{"compound": "ZnCoY₂", "space_group": "#225", "system": "Cu_Co, 1 in 8", "method": "r2SCAN", "mean density of states in a window of roughly ±0.4 eV centred on EF [states/eV per atom]": 0.663}
{"compound": "Cd₄Mg₂Se₂S₃Te", "space_group": "#8", "method": "HSE06", "average volume per atom [Å3/atom]": 27.3}
{"compound": "NiSe₂", "system": "Br_Se in a sheet, 2.08% Br", "method": "PBEsol", "workfunction [eV]": 4.89}
{"compound": "SnFe₃Ge", "space_group": "#166", "method": "PBEsol", "total magnetic moment per atom [Bohr magnetons per atom]": 1.13}
{"compound": "Ga₂In₂BAs₅", "space_group": "#119", "method": "PET-MAD-S 1.6+D3(BJ) (machine-learned potential)", "G_Hill [GPa]": 37.74, "Hill Young's modulus EH [GPa]": 96.24, "C11 [GPa]": 124.6, "C12 [GPa]": 32.45, "C13 [GPa]": 52.19, "C33 [GPa]": 119.5}
{"compound": "PbSnSc₆S", "space_group": "#156", "method": "LDA (VWN)", "mean density of states in a window of roughly ±0.4 eV centred on EF [states/eV per atom]": 1.167}
{"compound": "CoSmSi₃", "space_group": "#42", "system": "Vac_Sm⁰, 30-atom cell", "method": "PBEsol", "mean density of states in a window of roughly ±0.4 eV centred on EF [states/eV per atom]": 1.435, "spin polarization P close to the Fermi level [%]": 13.83, "net spin magnetisation per cell [μ_B]": 5.391, "largest local spin magnetic moment μ_spin [μ_B]": 5.421}
{"compound": "Al₆AuSr", "space_group": "#123", "method": "r2SCAN", "mean density of states in a window of roughly ±0.4 eV centred on EF [states/eV per atom]": 0.223}
{"compound": "Na₆Rb₃SbAs₂O₁₂", "space_group": "#23", "method": "LAK", "remark": "doubtful: it includes the strain energy of another functional's geometry", "ΔHf [eV per atom]": -1.93}
{"compound": "SO3", "space_group": "P21/c", "system": "Se substituting for S, 1 in 8", "method": "r2SCAN+rVV10", "calculated largest Eg near the Fermi energy [eV]": 4.234, "calculated energy gap between occupied and unoccupied states [eV]": 4.234}
{"compound": "Rh2PtIn", "space_group": "I4/mmm", "system": "neutral In-on-Pt antisite, 32-atom cell", "method": "HSE06", "mean density of states in a window of roughly ±0.4 eV centred on EF [states/eV per atom]": 0.651}
{"compound": "(11-20)-oriented Au₂MgCa surface", "space_group": "#166", "system": "4.7 Å film", "method": "PBEsol", "γ_surf [J/m²]": 0.81}
{"compound": "(1 0 0)-oriented orthorhombic NiGdO₃ surface", "system": "10.9 Å film", "method": "MACE-MPA-0 (machine-learned potential)", "γ_surf [J/m²]": 1.40}
{"compound": "Sr2Ca2Au", "space_group": "C2/m", "system": "Y substituting for Sr, 1 in 12", "method": "HSE06", "remark": "doubtful: the cells may differ in a second way, such as a distortion that only some of them made, so their differences needn't come from the stated change", "mean density of states in a window of roughly ±0.4 eV centred on EF [states/eV per atom]": 0.857}
{"compound": "(11-20)-oriented Ni₄PdCo surface", "space_group": "#156", "system": "6.3 Å film", "method": "HSE06", "calculated electronic band gap [eV]": 0.00}
{"compound": "(1 0 0)-oriented RuNiLaGe₂ surface", "space_group": "#119", "system": "8.1 Å film", "method": "SOGGA", "remark": "doubtful: the cells may differ in a second way, such as a distortion that only some of them made, so their differences needn't come from the stated change", "mean density of states in a window of roughly ±0.2 eV centred on EF [states/eV per atom]": 0.600}
{"compound": "TaTi₂Si₂", "space_group": "#127", "method": "PET-MAD-S 1.6 (machine-learned potential)", "bulk modulus B0 [GPa]": 145}
{"compound": "zincblende BeSe", "system": "Rh_Be, 1 in 27", "method": "PBEsol+DMFT", "largest long-lived d-shell local moment in the paramagnetic state [μ_B]": 2.168, "largest instantaneous d-shell moment m_inst [μ_B]": 2.302}
{"compound": "Au₉Ti", "space_group": "#12", "method": "PBEsol", "mean density of states in a window of roughly ±0.2 eV centred on EF [states/eV per atom]": 0.448, "G_Hill [GPa]": 35.94, "Hill Young's modulus EH [GPa]": 100.9, "Poisson's ratio (Hill)": 0.404, "vL (polycrystal) [km/s]": 3.521, "vt (polycrystal) [km/s]": 1.414}
{"compound": "Al₃BP₃As", "space_group": "#25", "system": "Si_P (next to 2 Al and 2 B), 1 in 12", "method": "r2SCAN+D3(BJ)-ATM", "remark": "doubtful: it includes the strain energy of another functional's geometry", "ΔE_sub [eV]": 1.83}
{"compound": "(1 0 0)-oriented Ti₂Sr₂AsSbOF₂ surface", "space_group": "#107", "system": "4.0 Å film", "method": "PBEsol+DMFT", "calculated electronic band gap [eV]": 0.00}
{"compound": "(10-11)-oriented Rh₆Ta₇ surface", "space_group": "#166", "system": "13.3 Å film", "method": "r2SCAN", "γ_surf [J/m²]": 2.81}
{"compound": "CaMgPO4F", "space_group": "C2/c", "system": "neutral Ca vacancy, 32-atom cell", "method": "PBEsol", "calculated largest Eg near the Fermi energy [eV]": 5.744, "calculated energy gap between occupied and unoccupied states [eV]": 0.000}
{"compound": "WAs2", "space_group": "C2/m", "system": "Y substituting for W, 1 in 12", "method": "r2SCAN+SOC", "remark": "doubtful: it includes the strain energy of another functional's geometry", "ΔE_sub [eV]": -1.70}
{"compound": "(0 0 1)-oriented Nb₂FeO₆ surface", "space_group": "#12", "system": "6.0 Å film", "method": "r2SCAN", "γ_surf [J/m²]": 1.04}
{"compound": "Sn₂Pb₃S₃Se₂", "space_group": "#8", "system": "S_Se⁰ (next to 3 Pb and 3 Sn), 30-atom cell, from the pure elements", "method": "WC", "remark": "doubtful: it includes the strain energy of another functional's geometry", "formation enthalpy [eV]": 0.05}
{"compound": "Nb5VW4", "space_group": "P4/mmm", "system": "(101) surface, 6.3 Å film", "method": "PBEsol", "γ_surf [J/m²]": 3.48}
{"compound": "Ca2GeO4", "space_group": "Fddd", "method": "SevenNet-0 (machine-learned potential)", "average volume per atom [Å3/atom]": 14.4, "lab value": "Ca2GeO4 (Pnma): volume = 14.46 Å³/atom (295 K, diffraction)"}
{"compound": "Ge10Si3C3", "space_group": "P3m1", "system": "neutral Ge vacancy (site 3 of 10), 48-atom cell", "method": "r2SCAN", "remark": "doubtful: a label or description may not fit the structure that was computed", "average outward movement of the atoms coordinating the defect site [Å]": -0.507}
{"compound": "RuV₁₅", "space_group": "#221", "system": "Va_V⁰ (site 2 of 4), 32-atom cell, Ru-rich", "method": "vdW-DF2", "remark": "doubtful: it includes the strain energy of another functional's geometry", "formation enthalpy [eV]": 1.33}
{"compound": "Ta₂Zn₃O₈", "space_group": "#15", "system": "La_Ta, 1 in 4", "method": "PBEsol", "lattice parameter a [Å]": 9.028, "lattice parameter b [Å]": 8.556, "lattice parameter c [Å]": 9.752, "average of the 6 shortest interatomic distances from the doping site [Å]": 2.356, "volumetric strain based on volume per atom [%]": 4.309}
{"compound": "ScRhZn4", "space_group": "F-43m", "system": "neutral Rh vacancy, 24-atom cell", "method": "optB86b-vdW", "remark": "doubtful", "net spin magnetisation per cell [μ_B]": 1}